Simulation summary

DFT (PBEsol) gives a (10-10) slab of MoN2Ti [P-3m1] (d_slab = 9.9 Å) a work function φ of 4.27 eV.
DFT (PBE) predicts that the (111) surface of antifluorite Be2B [Fm-3m] (15.8 Å film) has a work function φ of 4.11 eV.
DFT (PBEsol) predicts that a (010) slab of Si4TiV [Amm2] (d_slab = 5.2 Å) has a work function φ of 4.58 eV.
PBE+D3 predicts that a (100) slab of Al4Cu3 [C2/m] (d_slab = 4.4 Å) has a work function φ of 4.31 eV.
RPBE predicts that a (100) slab of Al4Sr [I4/mmm] (d_slab = 8.9 Å) has a work function φ of 3.64 eV. Experiment gives Al4Sr (body-centred tetragonal, I4/mmm) a work function of 3.05 eV (film, (001) face, UPS secondary electron cutoff).
DFT (PBEsol) gives a (11-20) slab of Ag2Ba2CS [P-6m2] (d_slab = 4.3 Å) a work function φ of 2.60 eV.
PW91 predicts that a (001) slab of MoTa2 [Fmmm] (d_slab = 13.6 Å) has a work function φ of 4.69 eV.
DFT (PBEsol) gives the (110) surface of CuSn4 [Ccce] (11.1 Å film) a work function φ of 4.21 eV.
DFT-LDA predicts that a (001) slab of TaW6 [C2/m] (d_slab = 21.1 Å) has a work function φ of 4.36 eV.
DFT (r2SCAN) gives a (11-20) slab of CrLiSSe [R3m] (d_slab = 3.6 Å) a work function φ of 5.04 eV.
DFT (PBEsol) gives a 2D form of CNb2S2 a work function φ of 5.62 eV.
DFT (PBE) predicts that the (111) surface of fluorite-type CoSi2 [Fm-3m] (9.3 Å film) has a work function φ of 5.18 eV. Measurements on CoSi2 (Fm-3m) find a work function of 4.4 eV (approximate mid-value of reported values).